Computed values

crystal & symmetry & case & method & remark & mean atomic volume [A^3/atom] & expt. \\
\hline
LaCu$_3$Ru$_4$O$_{12}$ & Im$\bar{3}$, #204 & - & DFT-r2SCAN & - & 10 & - \\
open-framework Si (Si24) & Cmcm & - & DFT-r2SCAN & - & 22 & Si (Fd-3m): volume 20.02 Å³/atom (298 K, diffraction) \\
Zn$_2$MoO$_4$(TeO$_3$) & P2$_1$, #4 & - & DFT-r2SCAN & - & 14 & volume 14.14 Å³/atom (293 K, diffraction) \\
Mo(S$_{1-x}$Se$_x$)$_2$ (x = 0.257) & R3m, #160 & randomly mixed alloy & r2SCAN+rVV10 & - & 19 & - \\
Sc2InO & Cmcm & - & DFT-r2SCAN & - & 17 & - \\
Zn$_2$Sn$_2$As$_3$P & C2, #5 & - & r2SCAN+rVV10 & - & 24 & - \\
BaSr$_2$Au & Cmcm, #63 & - & r2SCAN+rVV10 & - & 43 & - \\
Au2SiS3 & Cmc21 & - & r2SCAN+rVV10 & - & 22 & - \\
scheelite-type ScVO$_4$ & - & - & DFT-r2SCAN & - & 10 & ScVO4 (I41/amd): volume 11.72 Å³/atom (diffraction) \\
V0.5Mo0.5P4 & C2/c & random alloy & DFT-r2SCAN & - & 16 & - \\
Sr2FeReO6 & C2/m & - & r2SCAN+U & - & 12 & - \\
TlAgGeBr$_4$ & P2$_1$/m, #11 & - & r2SCAN+rVV10 & - & 30 & - \\
Mg0.75Cu0.25WO4 & P2/c & random alloy & DFT-r2SCAN & - & 11 & - \\
Al$_{3.5}$B$_{0.5}$C$_3$ & R$\bar{3}$m, #166 & randomly mixed alloy & DFT-r2SCAN & - & 11 & - \\
Sb$_2$S$_{1.125}$Se$_{1.875}$ & Pnma, #62 & randomly mixed alloy & r2SCAN+rVV10 & - & 27 & - \\
La7GdO12 & I212121 & - & DFT-r2SCAN & - & 18 & - \\
Nb$_2$C & Pnma, #62 & - & DFT-r2SCAN & - & 14 & - \\
(W$_x$Ni$_{1-x}$)$_2$B (x = 0.75) & I4/mcm, #140 & randomly mixed alloy & DFT-r2SCAN & The cell didn't keep the structure that is given, since the atoms of one kind of site moved 0.15 Å together, so its values are those of a distorted form & 12 & - \\
(Ni$_x$Mg$_{1-x}$)$_2$GeO$_4$ (x = 0.375) & Fd$\bar{3}$m, #227 & randomly mixed alloy & r2SCAN+U & - & 10 & - \\
CaAl4O7 & C2/c & - & DFT-r2SCAN & - & 12 & volume 12.42 Å³/atom (295 K, diffraction) \\
HAsTeO$_5$ & P2$_1$/c, #14 & - & r2SCAN+rVV10 & - & 13 & - \\
LaP$_2$ & Cc, #9 & - & DFT-r2SCAN & - & 23 & volume 22.77 Å³/atom (diffraction) \\
Hg$_x$Ru$_{1-x}$S (x = 0.633) & F$\bar{4}$3m, #216 & randomly mixed alloy & r2SCAN+rVV10 & The cell didn't keep the structure that is given, since its atoms moved up to 1.6 Å from their sites, so its values are those of a distorted form & 22 & - \\
β1-NiZn & P4/mmm & - & DFT-r2SCAN & - & 12 & volume 12.19 Å³/atom (diffraction) \\